- Ba2MgTe3 in Pnma: DD-RSH-CAM with spin-orbit coupling calculated bandgap 2.38 eV
- BaZnP2O7 in P-1: HSE06 hybrid DFT calculated bandgap 6.59 eV
- ordered CaTe0.5S0.5 in I-42d: HSE06 hybrid DFT calculated bandgap 3.22 eV
- Ho3SbO7 in Cmcm: HSE06 hybrid DFT (remark: 4f levels left out) calculated bandgap 4.74 eV
- In16Ge15OsTe48 in P31m: HSE06 hybrid DFT calculated bandgap 0.91 eV
- Rb4In2S5 in C2: HSE06 hybrid DFT calculated bandgap 2.58 eV
- Ba2CaPt3O6 in Fmmm: HSE06 hybrid DFT calculated bandgap 2.30 eV
- La2AgN in Cmcm: HSE06 hybrid DFT calculated bandgap 0.00 eV
- KYTe2 in R-3m, start: r²SCAN: GW (G0W0@r2SCAN) calculated bandgap 2.64 eV
- PbZrO3 in Pbam: G0W0 with spin-orbit coupling calculated bandgap 3.92 eV
- Mg2ZnSeS2 in Cmc2_1: HSE06 hybrid DFT calculated bandgap 3.81 eV
- zircon (ZrSiO4): PBE0 calculated bandgap 7.27 eV; vs measured: band gap 6.5 eV (body-centred tetragonal, approximate experimental value)
- MgSn2B2O8 in P-1: HSE06 hybrid DFT calculated bandgap 3.97 eV
- Ca2CdAs2 in Cmc2_1: DD-RSH-CAM with spin-orbit coupling calculated bandgap 1.65 eV; vs measured: band gap 1.0 eV (UV/vis absorption)
- PrAsO3 in P2_1/m: DD-r2SCANH (remark: 4f levels left out) calculated bandgap 4.73 eV
- ScSeI in Pmmn: HSE06 hybrid DFT calculated bandgap 2.16 eV